PrSc3(BO3)4 (C2/c): calculated and measured properties

Volume
- calculated, r²SCAN: 11.06 Å³/atom
- measured: 11.00 Å³/atom (diffraction)